| Crystal | Space group | Case | Method | Remark | Result | experimental value |
|---|---|---|---|---|---|---|
| CaIn2C2 | #10 | - | MACE-MPA-0 (machine-learned potential) | - | formation energy 0.8 eV per atom | - |
| silver plumbite | #15 | under uniaxial strain of -3% in the [100] direction | WC | - | atomic volume 17 Å³ per atom | unstrained Ag2PbO2 (C2/c): volume = 17.34 Å³/atom (diffraction) |
| CsAuCuCl3 | #40 | - | PBE+D4 | - | computed E_g^dir 0.941 eV | - |
| In3GaTe2Se2 | #22 | -1.5% equibiaxial strain in (010) | optB88-vdW | - | computed E_g^dir 0.163 eV | - |
| InBAsSb | #160 | - | PET-MAD-S 1.6 (machine-learned potential) | without LO-TO splitting | ω_max(Γ) 613 1/cm | - |
| TaCu | #166 | - | DFT (LDA) | - | DOS within ~0.2 eV of E_F 0.765 states/eV per atom; mean magnitude of the group velocity on the Fermi surface 5.200 10⁵ m/s | - |
| zinc-blende aluminum antimonide | - | - | PET-MAD-S 1.6+D3(BJ) (machine-learned potential) | - | atomic volume 29 Å³ per atom | volume = 28.86 Å³/atom (diffraction) |
| Sn2InTaO6 | #123 | - | DFT-PBE | - | calculated density 7.429 g/cm^3; mean distance to the closest neighbouring atom 2.166 Å; lattice parameter a 4.108 Å; c-axis lattice parameter 8.334 Å; mean distance between the indium site and the 6 closest atoms 2.103 Å | - |